DFT results

| Formula | Space group | System | Theory | Result | expt. |
|---|---|---|---|---|---|
| NiZnC$_4$N$_4$ | P4$_2$/mcm | at 3 GPa | MS2 | theoretical smallest direct gap 3.261 eV | - |
| Ba$_3$SSe$_2$ | P$\bar{3}$m1 | (11$\bar{2}$0) in-plane biaxial strain of -1% | evGW0@PBEsol | theoretical smallest direct gap 3.667 eV | - |
| GaBN$_2$ | R3m | - | QSGW | theoretical smallest direct gap 5.685 eV | - |
| CsRb3P2Br10 | Pmm2 | at 1 GPa | DD-PBE0+SOC | theoretical smallest direct gap 4.269 eV | - |
| C10H6B2F4N4 | C2/m | - | r²SCAN+D3(BJ) | theoretical smallest direct gap 4.070 eV | - |
| Hg$_2$Zn$_2$S$_3$Se | R3m | - | DFT-HSE06 | theoretical smallest direct gap 1.189 eV | - |
| Se (elemental selenium) | C222$_1$ | -1% [010] uniaxial strain | HSE12 | theoretical smallest direct gap 2.329 eV; hole mass (harmonic mean over directions) 0.837 m_e | unstrained Se (P3221): smallest direct gap 1.95 eV (at an unstated temperature); unstrained Se (trigonal, P3121): hole mass 1.4 m_e (density-of-states) |
| Ga$_2$Se$_2$Te | I4$_1$md | - | DFT-HSE06 | theoretical smallest direct gap 2.687 eV; hole mass (harmonic mean over directions) 0.491 m_e | - |
| Pb$_3$SnHgS$_5$ | R3m | - | HSE12 | theoretical smallest direct gap 0.980 eV | - |
| Ba$_3$SeO$_6$ | R$\bar{3}$ | - | DD-r²SCANH | theoretical smallest direct gap 5.772 eV | - |
| half-Heusler YNiBi | - | (001) in-plane biaxial strain of -2% | TASK | theoretical smallest direct gap 1.180 eV | - |
| Pb3Zn4Te7 | Cm | - | BEEF-vdW | theoretical smallest direct gap 1.125 eV | - |